At the HISS+SOC level, a slab cut parallel to the (110) plane of intermetallic SrLaAgIn (about 8 Å thick, with Al for the outermost In) shows a density of states within about 0.2 eV of the Fermi level of 0.612 states/eV per atom.
According to hybrid DFT (HSE06), the (10-10) surface of Sr2Ag6Sn (space group P-3m1) (10.3 Å film) has a calculated band gap of 0.00 eV.
At the HLE17 level, Bi incorporated on the Ti sublattice (BiTi) in tetragonal GeO6Ti2 (space group P4_2/mnm, tetragonal) (1 in 8) (remark: doubtful) shows a net spin moment of the cell of 0.333 μB and a largest spin moment on one atom of 0.065 μB.
According to optB86b-vdW, As incorporated on the C sublattice (AsC) in trigonal C6K2N6Pt (space group P-31m, trigonal) (1 in 18) has a net spin moment of the cell of 1 μB and a largest spin moment on one atom of 0.416 μB.
According to DFT-PBEsol, orthorhombic Mg3STe2 (space group Imm2, orthorhombic) (remark: doubtful: it relaxed to a cell whose proportions differ from the given one's by over 8%) has a volume of 29.3 Å³ per atom.
At the AM05 level, a neutral F self-interstitial (F(i)) in trigonal cesium sodium lead fluoride (CsNaPbF6) (space group P312, trigonal) (27-atom cell) shows a net spin moment of the cell of 1 μB and a largest spin moment on one atom of 0.495 μB.
According to rVV10, a 2D slab of monoclinic AsSe2 (space group C2/m, monoclinic) (1 layer) has a cleavage energy of 0.43 J/m².
At the DFT (r2SCAN) level, Be incorporated on the Pb sublattice (BePb) in tetragonal PbSe2 (lead diselenide) (space group I4/mcm, tetragonal) (1 in 8) (remark: doubtful) shows a substitution energy of 0.82 eV.
At the DFT-PBEsol level, Zn incorporated on the Cu sublattice (ZnCu) (next to 2 Cu and 10 Pt) in monoclinic intermetallic Pt2Cu (space group C2/m, monoclinic) (25% Zn) shows a density of states within about 0.4 eV of the Fermi level of 0.792 states/eV per atom.
According to DFT-PBEsol, Cd incorporated on the Ga sublattice (CdGa) (site 1 of 2) in monoclinic cesium gallium phosphide (Cs3GaP2) (space group P2_1/c, monoclinic) (1 in 8) (remark: doubtful) has a substitution energy of 1.27 eV.
At the DFT (r2SCAN) level, the orthorhombic intermetallic Ta2WMo2(010) surface (space group Fmm2, orthorhombic) (9.1 Å film) shows a mean distance to the nearest neighbour of 2.721 Å, a distance between the film's outermost nuclei of 6.965 Å and a shortest distance between two atoms of 2.689 Å.
According to DFT-PBEsol, YScAg4 (space group Cmmm) has an elastic Debye temperature of 264.6 K.
At the DFT-PBEsol level, orthorhombic intermetallic Ti3Ir (space group Immm, orthorhombic) shows a transverse speed of sound in a polycrystal of 2.990 km/s and an elastic Debye temperature of 401.4 K. Measurements on Ti3Ir (Pm-3n) find a Debye temperature of 239 K (polycrystal, calorimetric, T³ term of the low-temperature heat capacity).
According to r²SCAN+D3(BJ), monoclinic Ga3In5Se4Te4 (space group Cm, monoclinic) has a lattice constant a of 12.92 Å, a lattice constant b of 4.127 Å and a lattice constant c of 17.67 Å.
At the HSE06+D3(BJ) level, As substituting for Te (site 2 of 3) in Sb4Se3Te3 (space group Cm) (1 in 9) (remark: doubtful: it includes the strain energy of another functional's geometry) shows a substitution energy of 0.73 eV.
At the r²SCAN+D3(BJ) level, a sheet of PH4Br (space group P4/nmm) (1 layer) shows an electron affinity of 1.75 eV.
According to PBEsol+DMFT, a neutral Ca vacancy in CaFe2Al3 (space group Cmcm) (24-atom cell) has a largest lasting moment of a d shell in the paramagnet of 0.962 μB and a largest instantaneous moment of a d shell of 1.910 μB.
According to r²SCAN+SOC, the (001) surface plane of monoclinic hafnium tantalum carbide (Hf2Ta2C3) (space group C2/m, monoclinic) (5.3 Å film) has a work function of 3.89 eV.
According to r²SCAN-L, Br substituting for S (site 5 of 5) in Zr4S5SeTe2 (space group Pm) (1 in 15) has a density of states within about 0.4 eV of the Fermi level of 0.310 states/eV per atom.
According to HISS, tetragonal rubidium lithium zinc oxide (RbLiZnO2) (space group I-4m2, tetragonal) has a calculated band gap of 4.72 eV.
According to r²SCAN+D3(BJ)-ATM, a neutral Zn vacancy in Cd3ZnS2Te2 (space group Pm) (32-atom cell, from the pure elements) has a formation energy of 3.08 eV.
According to vdW-DF2, the monoclinic intermetallic Sr2Pt2In(010) surface (space group C2/c, monoclinic) (11.9 Å film) (remark: doubtful: it includes the strain energy of another functional's geometry) has a surface energy of 1.00 J/m².
At the rVV10 level, monoclinic niobium rhenium selenide (NbReSe4) (space group Pm, monoclinic) shows a calculated band gap of 0.58 eV.
According to vdW-DF3-opt2, a neutral Au monovacancy (VAu) in trigonal intermetallic Pd7Au2 (space group P-31m, trigonal) (27-atom cell) has a density of states within about 0.4 eV of the Fermi level of 1.521 states/eV per atom.